Computed values

MnCoPtNi intermetallic in Pmm2 | GGA-PBEsol (remark: doubtful) | density of states within about 0.2 eV of the Fermi level: 1.425 states/eV per atom | mean Fermi velocity: 2.208 10⁵ m/s | spin polarisation near the Fermi level: 0.25 % | largest spin moment on one atom: 2.997 μB
In3Al3P5As in P3m1 | HSE | calculated smallest direct gap: 1.620 eV
AlVC2 (aluminum vanadium carbide) in P3m1, -1% biaxial strain in the (0001) plane | GGA-PBE | volume: 11 Å³/atom
CdZnTe2 (cadmium zinc telluride) in P-4m2, -3% biaxial strain in the (001) plane | HSE06@PBE | calculated smallest direct gap: 1.461 eV
In4PAs3 in P-43m | r²SCAN | lattice constant a: 6.057 Å | density: 5.344 g/cm³ | mean distance to the nearest neighbour: 2.602 Å | shortest distance from P to its first shell of neighbours: 2.580 Å | longest distance from P to its first shell of neighbours: 2.580 Å
Ti2MoN3 (titanium molybdenum nitride) in Immm | SevenNet-l3i5 (machine-learned potential) | volume: 10 Å³/atom
Y2F3Cl3 in P-6m2 | GGA-PBEsol | calculated smallest direct gap: 4.161 eV
orthorhombic GeS in Pnma, -1% uniaxial strain along [001] | GLLB-SC | calculated smallest direct gap: 1.938 eV [measured: unstrained GeS (Pnma): smallest direct gap = 1.6 eV (single crystal, room-temperature absorption)]
Cs6OI4 in R-3c | GGA-PBE | electron effective mass: 0.35 m_e
WMo7N8 in Cm, at 3 GPa | RPBE | calculated band gap: 0.0 eV
Ta3VS10 (tantalum vanadium sulfide) in Pmm2, at 3 GPa | optB88-vdW | volume: 21 Å³/atom
Pb2ZrTiO6 (lead zirconium titanium oxide) in P4/mmm | rSCAN | hole mass (harmonic mean over directions): 0.489 m_e
HfZr2CN2 in C2, C2 order with 56% unlike pairs | DFT-LDA | density of states within about 0.4 eV of the Fermi level: 0.269 states/eV per atom
bcc Ta | DFT-LDA | volume: 17 Å³/atom [measured: volume = 18.06 Å³/atom (diffraction)]
PdZnPb2O6 (palladium zinc lead oxide) in R3, on the lattice of CuZnPb2O6 | GGA-PBE | mean distance to the nearest neighbour: 2.074 Å | mean distance from the Pd site to its 6 nearest neighbours: 2.030 Å
AgIn4 intermetallic in P-6m2 | r²SCAN | calculated band gap: 0.0 eV
willemite-II Si3N4 in I-43d, at 5 GPa | GGA-PBE (remark: without LO-TO splitting) | highest zone-center phonon: 929 cm-1 [measured: Si3N4 (P63/m) at ambient pressure: highest zone-centre phonon = 1047 cm⁻¹ (Raman)]
K2HgSiSe4 in I-4 | GGA-PBE | volume: 31 Å³/atom
GaN (gallium nitride) in P63/mmc | GGA-PBE | density: 6.974 g/cm³ | mean distance to the nearest neighbour: 2.153 Å | lattice constant a: 3.005 Å | lattice constant c: 5.097 Å | shortest distance from Ga to another atom: 2.153 Å [measured: GaN (zincblende, wurtzite): density = 6.1 g/cm³ (300 K)]
delafossite CuInO2 in R-3m, +1% biaxial strain in the (0001) plane | GGA-PBE | volume: 14 Å³/atom [measured: unstrained CuInO2 (R-3m): volume = 13.60 Å³/atom (diffraction)]
InAlN2 (indium aluminum nitride) in Pmn21, at 1.5 GPa | HSE03 | calculated band gap: 1.9 eV [measured: Al0.5In0.5N (alloy, wurtzite, P63mc): optical gap = 2.56 eV (film, sputtered on sapphire, degenerate n-type 10^20-10^21 cm-3, Burstein-Moss shifted)]
HfTi3O8 (hafnium titanium oxide) in Pm, -2% biaxial strain in the (001) plane | GGA-PBE (remark: doubtful) | hole mass (harmonic mean over directions): 3.920 m_e
CoPdAgIn intermetallic in F-43m, at 4 GPa | GGA-PBE | volume: 16 Å³/atom
WHfCAl in R3m | MACE-MPA-0 (machine-learned potential) (remark: without LO-TO splitting) | highest zone-center phonon: 499 cm-1
Pt6GeSi2 in P-6, +3% biaxial strain in the (0001) plane | r²SCAN | strain normal to the (0001) plane: -4.646 %
Sr3Hf2TaO9 (strontium hafnium tantalum oxide) in P-3m1 | GGA-PBEsol | density: 7.753 g/cm³ | mean distance to the nearest neighbour: 2.188 Å | lattice constant a: 5.759 Å | lattice constant c: 7.045 Å | mean distance from the Ta site to its 6 nearest neighbours: 2.001 Å
SrLa2SnO6 in R32 | PW91 | calculated band gap: 1.6 eV
WSSe, 2D sheet, +1% biaxial strain in its plane | GGA-PBE | mean distance to the nearest neighbour: 2.472 Å | height between the outermost atoms: 3.229 Å | shortest distance from W to its first shell of neighbours: 2.434 Å | longest distance from W to its first shell of neighbours: 2.548 Å
CsFe2In9 intermetallic in Cmmm | GGA-PBE | volume: 26 Å³/atom
ScZr2V intermetallic in Pmm2 | r²SCAN (remark: doubtful: it includes the strain energy of another functional's geometry) | formation energy: 0.2 eV/atom
In2Ga6Te3Se5 in P3m1, at 2 GPa | PBE+D3(BJ) (remark: doubtful) | electron effective mass: 0.07 m_e
MgH2 (magnesium hydride) in Pnma | PET-OMAD-S (machine-learned potential) | formation energy: -0.1 eV/atom [measured: MgH2 (rutile, P42/mnm): formation enthalpy = -0.26 eV/atom]